| Compound | Space group | Method | Calculated VBM–CBM gap [eV] | expt. |
|---|---|---|---|---|
| Zn₃In₂S₆ | #156 | HSE06 | 0.77 | band gap 2.8 eV (optical absorption) |
| AgNbO3 | C2/m | HSE06 | 3.11 | AgNbO3 (phase not stated): band gap 2.7 eV |